Calculated properties

Sc₂Ge₂O₇ (scandium pyrogermanate) [C2/c] by HSE06 -> calculated energy gap 5.51 eV
Mg₂Ga₂Se₅ [Imm2] by r2SCAN -> calculated energy gap 1.07 eV
MgS [F-43m] by HSE06 -> calculated energy gap 4.53 eV
Li₂Al₂SiS₆ [Fdd2] by HSE06 -> calculated energy gap 4.60 eV
CsZrBrCl6 [P-1] by HSE06 -> calculated energy gap 3.09 eV
Li₂Si₃B₂O₁₀ [P3₁21] by HSE06 -> calculated energy gap 7.73 eV
NaYCr2O8 [I-4m2] by HSE06 -> calculated energy gap 3.51 eV
CsRbSn₂O₃ [R3̄m] by HSE06 -> calculated energy gap 1.83 eV
CdZrBr₆ [P3̄1c] by HSE06 -> calculated energy gap 3.57 eV
Li₂HgSnTe₄ [I4̄] by HSE06 -> calculated energy gap 1.78 eV
ThOS (thorium oxysulfide) [R3̄m] by HSE06 -> calculated energy gap 3.88 eV [expt.: ThOS (P4/nmm): band gap 2.22 eV (single crystal, single-crystal optical absorption)]
CsPO₃ (cesium metaphosphate) [Pnma] by HSE06 -> calculated energy gap 6.82 eV
ScNiAs [Pnma] by HSE06 -> calculated energy gap 0.00 eV
BiZnAsBr2 [Pm] by HSE06 -> calculated energy gap 1.31 eV
Cs2AgGaF6 [Fm-3m] by HSE06 -> calculated energy gap 4.86 eV
NaBeN [P4/nmm] by HSE06 -> calculated energy gap 3.67 eV